According to r2SCAN, hexagonal Na3Sb (biaxial ε∥ = +1%, (0001) plane) has a directional harmonic mean hole mass ⟨1/mh*⟩⁻¹ of 0.347 m₀, an elastic strain energy of 0.817 meV/atom and a mean biaxial stress (tension positive) of 0.523 GPa.

According to PBEsol, KAg3Br4 in Pm-3m, no. 221 has a directional harmonic mean hole mass ⟨1/mh*⟩⁻¹ of 0.625 m₀, a polycrystalline shear modulus in the Voigt-Reuss-Hill approximation of 10.76 GPa, an E_VRH of 29.54 GPa, a highest phonon frequency at q = 0 for the cell used in the calculation of 235.4 cm^-1, a Poisson's ratio (Voigt–Reuss–Hill average) of 0.372 and a longitudinal wave speed cL in a polycrystal of 3.066 km/s.

According to WC, wurtzite GeC (P = 4.5 GPa) has a directional harmonic mean hole mass ⟨1/mh*⟩⁻¹ of 0.464 m₀.

According to PBE, InAlN2 in P3m1, no. 156 has a directional harmonic mean hole mass ⟨1/mh*⟩⁻¹ of 0.426 m₀.

According to PBE, Ca3Ga3SnGe2H3 in R3, no. 146 has a directional harmonic mean hole mass ⟨1/mh*⟩⁻¹ of 0.083 m₀ and an excess enthalpy over a mechanical mixture of P3m1 CaGaGeH and P3m1 CaGaSnH of 5.404 meV/atom.

At the GFN1-xTB (tight binding) level, zinc blende BAs (P = 5 GPa) shows a directional harmonic mean hole mass ⟨1/mh*⟩⁻¹ of 0.203 m₀.

At the PBEsol level, c-BN (+2% biaxial strain in (001), no Poisson relaxation) shows a directional harmonic mean hole mass ⟨1/mh*⟩⁻¹ of 0.516 m₀, an elastic strain energy of 13.59 meV/atom and a mean biaxial stress (tension positive) of 17.97 GPa.

At the r2SCAN level, Li8SeO3 in Pm-3m (remark: doubtful) shows a directional harmonic mean hole mass ⟨1/mh*⟩⁻¹ of 0.961 m₀.

According to r2SCAN, NaSbN2 in R-3m, no. 166 has a directional harmonic mean hole mass ⟨1/mh*⟩⁻¹ of 1.795 m₀.

According to PBEsol, GaBP2 in R3m, no. 160 has a directional harmonic mean hole mass ⟨1/mh*⟩⁻¹ of 0.260 m₀, a polycrystalline shear modulus in the Voigt-Reuss-Hill approximation of 80.71 GPa, an E_VRH of 195.0 GPa, a c11 of 212.3 GPa and a c12 of 51.40 GPa.

According to r2SCAN, rock salt ZnO has a directional harmonic mean hole mass ⟨1/mh*⟩⁻¹ of 0.784 m₀. In the lab, ZnO (wurtzite, P63mc) shows a hole mass of 0.59 m_e (single value).

According to WC, GaYN2 in P-4m2, no. 115 has a directional harmonic mean hole mass ⟨1/mh*⟩⁻¹ of 1.365 m₀.

According to PBEsol, half-Heusler TiNiSi (+1.2% [001] uniaxial strain) has a directional harmonic mean hole mass ⟨1/mh*⟩⁻¹ of 1.113 m₀, an elastic strain energy of 1.303 meV/atom and a σ (uniaxial, tension positive) of 2.627 GPa.

According to PBE, K4ICl3 in Pm-3m, no. 221 has a directional harmonic mean hole mass ⟨1/mh*⟩⁻¹ of 1.403 m₀, a polycrystalline shear modulus in the Voigt-Reuss-Hill approximation of 7.81 GPa, an E_VRH of 19.76 GPa, a highest phonon frequency at q = 0 for the cell used in the calculation of 163.0 cm^-1, an excess enthalpy over a mechanical mixture of Fm-3m KCl and Fm-3m KI of 41.98 meV/atom and a Poisson's ratio (Voigt–Reuss–Hill average) of 0.264.

According to LDA (VWN), rutile SnO2 in P42/mnm has a directional harmonic mean hole mass ⟨1/mh*⟩⁻¹ of 1.321 m₀.

At the LDA (VWN) level, 2H-SnS2 in P-3m1, no. 164 (-1.5% biaxial strain in (0001), no Poisson relaxation) shows a directional harmonic mean hole mass ⟨1/mh*⟩⁻¹ of 0.757 m₀.

At the PBEsol level, stishovite (SiO2) shows a directional harmonic mean hole mass ⟨1/mh*⟩⁻¹ of 1.230 m₀, a polycrystalline shear modulus in the Voigt-Reuss-Hill approximation of 209.8 GPa, an E_VRH of 507.8 GPa, a c11 of 419.8 GPa, a c12 of 196.6 GPa and a c13 of 186.5 GPa. In the lab, it shows a shear modulus of 220 GPa (stishovite (rutile structure), 298 K, isotropic average), a Young's modulus of 536.2 GPa (single crystal, Hill average of measured single-crystal constants), a C11 of 466 GPa (stishovite, Brillouin scattering), a C12 of 199 GPa (single crystal, Brillouin scattering) and a C13 of 203 GPa (stishovite (rutile structure), 298 K).

At the LDA level, vacancy-ordered double perovskite Cs2SnCl6 in Fm-3m (at 1.5 GPa) (remark: doubtful) shows a directional harmonic mean hole mass ⟨1/mh*⟩⁻¹ of 1.305 m₀.

At the rSCAN level, Ca2SeS in P4/mmm, no. 123 shows a directional harmonic mean hole mass ⟨1/mh*⟩⁻¹ of 0.459 m₀.

According to PBE, SnGeO4 in Cmmm, no. 65 has a directional harmonic mean hole mass ⟨1/mh*⟩⁻¹ of 1.447 m₀.

At the PBEsol level, Y2ScInN4 in R-3m shows a directional harmonic mean hole mass ⟨1/mh*⟩⁻¹ of 0.542 m₀, a polycrystalline shear modulus in the Voigt-Reuss-Hill approximation of 108.6 GPa, an E_VRH of 271.5 GPa, a c11 of 347.5 GPa and a c12 of 106.4 GPa.

At the PBE level, MgO in Fm-3m (-0.8% uniaxial strain along [001]) shows a directional harmonic mean hole mass ⟨1/mh*⟩⁻¹ of 0.861 m₀.

According to r2SCAN, scheelite-type SrMoO4 in I41/a has a directional harmonic mean hole mass ⟨1/mh*⟩⁻¹ of 2.500 m₀.

According to r2SCAN, ceria (CeO2) in Fm-3m, no. 225 (P = 5 GPa) has a directional harmonic mean hole mass ⟨1/mh*⟩⁻¹ of 1.357 m₀.